Simulation summary

Formula & Space group & Case & measured & Theory & Remark & Result \\
\hline
PN$_2$Br$_5$ & P1 & - & - & PBEsol+D3 & doubtful: it includes the strain energy of another functional's geometry & energy of formation -0.42 eV/atom \\
KTlO & C2/m & under uniaxial strain of -2.4% in the [010] direction & - & evGW@r2SCAN & - & theoretical band gap 2.41 eV \\
TiPtPb & F$\bar{4}$3m & - & - & DFT (PBEsol) & - & volume 20.4 Å³/atom \\
ordered SnS$_{0.4}$Se$_{0.2}$Te$_{0.4}$ & I4mm & - & - & PET-MAD-S 1.6 (machine-learned potential) & - & lowest optical phonon at the zone centre (negative if imaginary) -117.6 cm⁻¹ \\
HfTiPt$_3$Ni$_3$ & Fmmm & - & - & r2SCAN meta-GGA & - & volume 13.9 Å³/atom \\
Pt$_3$Fe$_2$Co & Pmm2 & - & - & DFT (PBEsol) & - & density 15.77 g/cm³; mean distance to the nearest neighbour 2.534 Å; lattice constant a 2.672 Å; lattice constant b 4.123 Å; lattice constant c 7.222 Å; mean distance from the Pt site to its first shell of neighbours 2.765 Å \\
C$_6$F$_8$O$_4$ & P$\bar{1}$ & under uniaxial strain of +1.5% in the [100] direction & - & rVV10 & - & theoretical band gap 3.00 eV \\
Sr2ScRuO6 & P4/mmm & P4/mmm order with 67% unlike pairs & - & r2SCAN meta-GGA & - & density 5.435 g/cm³; mean distance to the nearest neighbour 2.122 Å \\
ZrTi$_2$SnS$_8$ & P2 & - & - & rev-vdW-DF2 & - & volume 20.9 Å³/atom \\
C$_8$H$_7$BrO$_2$ & P$\bar{1}$ & at 8 GPa & - & HSE06+D3(BJ) & doubtful: the cell isn't fully relaxed & theoretical smallest direct gap 2.918 eV; hole mass (harmonic mean over directions) 1.687 m_e \\
LiAgSc$_2$Se$_4$ & I$\bar{4}$ & - & - & HSE06 hybrid DFT & - & bulk modulus 38 GPa \\
Ba$_2$CoZnO$_2$S$_2$ & P3m1 & - & - & HSE06 hybrid DFT & doubtful: two programs disagree under PBEsol & mean distance from the Ba site to its 3 nearest neighbours 2.508 Å \\
ordered InAs$_{0.875}$Sb$_{0.125}$ & R3 & under uniaxial strain of -1.5% in the [11$\bar{2}$0] direction & - & DFT (PBEsol) & - & theoretical band gap 0.00 eV \\
MnCo7 & P-6m2 & - & - & DFT (PBEsol) & doubtful & lattice constant a 4.925 Å; lattice constant c 3.927 Å; density 9.411 g/cm³; mean distance to the nearest neighbour 2.422 Å \\
Ni5In3 & Cmmm & +1.6% biaxial strain in the (010) plane & - & r2SCAN meta-GGA & - & lattice constant b 7.852 Å; lattice constant c 4.050 Å; density 9.397 g/cm³; mean distance to the nearest neighbour 2.602 Å; shortest distance from Ni to its first shell of neighbours 2.572 Å; longest distance from Ni to its first shell of neighbours 2.824 Å \\
dicobalt boride & I4/mcm & (001) biaxial strain, ε$_∥$ = +2.4%, ε$_⊥$ = 0 & unstrained Co2B (I4/mcm): ordered moment 0.81 μB (single crystal, for Co, magnetometry) & DFT (PBEsol) & - & density of states within about 0.2 eV of the Fermi level 1.203 states/eV per atom; spin polarisation near the Fermi level -53.84 %; largest spin moment on one atom 1.010 μB; magnetocrystalline anisotropy (positive for an easy axis) -0.063 meV/atom; magnetocrystalline anisotropy per volume (positive for an easy axis) -1.150 MJ/m³; orbital moment of the most magnetic element 0.038 μB \\